Q: What does r2SCAN+D3(BJ)-ATM give for K3InNb2O8 (space group #164)?
A: The volume is 16.4 Å³ per atom.

Task: estimate the GGA-PBEsol result for Ca2Ir (space group #225).
Answer: volume 25.9 Å³ per atom

Q: What does GGA-PBEsol give for YAg4Al (space group #216)?
A: The volume is 18.9 Å³ per atom.

Task: estimate the HSE06 hybrid DFT result for BaMgAu2V2O8 (space group #147).
Answer: volume 13.9 Å³ per atom

Q: What does GGA-PBEsol give for Zr3Hf3Ge2Si (space group #189)?
A: The volume is 19.2 Å³ per atom.

As measured, unstrained Ag2O3 (Fdd2) has a volume of 12.36 Å³/atom (diffraction).
Task: estimate the MACE-MPA-0 (machine-learned potential) result for Ag2O3 (space group Fdd2) (-2% biaxial strain in the (100) plane).
Answer: volume 13.1 Å³ per atom

Q: What does rev-vdW-DF2 give for Zr3PtS4Se2Te2 (space group #1)?
A: The volume is 24.6 Å³ per atom.

Q: What does MS1 give for Zr2TaRh (space group #123)?
A: The volume is 18.7 Å³ per atom.